Calculated properties

compound  symmetry  system  lab value  method  result
Zn24TaV15O64  Cm  -  -  HSE  calculated band gap with spin-orbit coupling 4.33 eV
intermetallic Hg5Tl7  C2/m  -  Hg5Tl7 (phase not stated): band gap 0 eV (a metal, no gap)  r2SCAN+rVV10  calculated band gap 0.00 eV
CsGaSe2-mC16  C2/c  -  -  DD-r2SCANH with spin-orbit coupling  excess of the least direct gap over the band gap by DD-r2SCANH 0.10 eV
platinum gallium silicide Pt2GaSi2  P6_3/mmc  (10-10) slab  -  r²SCAN  adsorption energy of whole H2S in r2SCAN -0.41 eV
K2B2Se7  C2/c  (11-1) surface  -  r²SCAN  ionization potential 4.58 eV
(110) intermetallic Mn4Fe2Ga3 surface  I4/mmm  -  -  r²SCAN  surface energy 1.43 J/m²
(11-21) intermetallic Pm3Au5 surface  P-62m  -  -  the study of adsorption in HSE06+D4 (starting from r2SCAN's structures)  adsorption energy of H by HSE06+D4 -0.57 eV; adsorption energy of CO by HSE06+D4 -1.84 eV; adsorption energy of H less that of CO by HSE06+D4 1.27 eV
strontium calcium iridium oxide Sr2CaIrO6  P2_1/c  -  ordered moment 1.33 μB (powder, for Ir, neutron diffraction)  r²SCAN  largest atomic moment 1.17 μB; magnetisation 0.00 T; lead of parallel spins over the best other order -42 meV per magnetic atom